Computed values

[GGA-PBE] rhombohedral Ti5CN4 [#166], in the unit cell of Hf5CN4: density of electronic states g(E) within roughly 0.2 eV on either side of the Fermi level = 0.497 states/eV per atom
[GGA-PBE] monoclinic IrNi3GeSi3 [#6]: mean Ir-site bond distance (CN = 10) = 2.593 Å
[GGA-PBE] orthorhombic ZrTi7N4 [#38], -2% strain applied along the [001] axis: longest Ti–neighbour distance in the first coordination sphere = 2.120 Å, mean transverse strain ε_trans = 0.414 %
[SevenNet-0 (machine-learned potential)] hexagonal ReTe2 [#194] (remark: doubtful: it includes the strain energy of another functional's geometry): E_form = 0.04 eV/atom
[r²SCAN] orthorhombic AgCu2Al3 [#42], biaxially strained by -0.8% in the (001) plane: density of electronic states g(E) within roughly 0.2 eV on either side of the Fermi level = 0.284 states/eV per atom, total energy per atom referenced to zero strain = 0.956 meV atom⁻¹, avg. in-plane stress (+ = tension) = -1.312 GPa
[rev-vdW-DF2] AlB2-type NbB2: density of electronic states g(E) within roughly 0.2 eV on either side of the Fermi level = 0.349 states/eV per atom, Fermi velocity averaged over the Fermi surface = 8.174 10⁵ m/s
[GGA-PBEsol] cubic LuNi4Sn [#216], biaxially strained by +1% in the (001) plane: density = 10.63 g/cm³, average nearest-neighbour interatomic distance = 2.564 Å, shortest Ni–X distance (X in the first shell) = 2.428 Å, longest Ni–neighbour distance in the first coordination sphere = 2.463 Å, (001) out-of-plane strain = -1.158 %
[DFT-LDA] hexagonal WS2 [#194], biaxially strained by -2.4% in the (0001) plane (remark: without LO-TO splitting): ω_max(Γ) = 454 cm-1 [lab value: unstrained WS2 (P63/mmc): highest zone-centre phonon 438.3 cm⁻¹ (powder, 300 K, infrared reflectance)]
[GGA-PBE] trigonal W2N [#162], biaxially strained by -2% in the (0001) plane: (0001) out-of-plane strain = 3.245 %
[r²SCAN] orthorhombic Pb2ZrTiO6 [#25] (remark: doubtful: it includes the strain energy of another functional's geometry): E_form = -2.66 eV/atom
[DFT-LDA] tetragonal Ir2RhCoAl4 [#123]: density of electronic states g(E) within roughly 0.2 eV on either side of the Fermi level = 0.321 states/eV per atom, spin polarisation of the electronic states near the Fermi level = 9.76 %, maximum local spin moment = 0.287 Bohr magnetons
[PET-OMat-S (machine-learned potential)] rhombohedral Zr2Co2PSb [#160]: elastic tensor component C44 = 86.85 GPa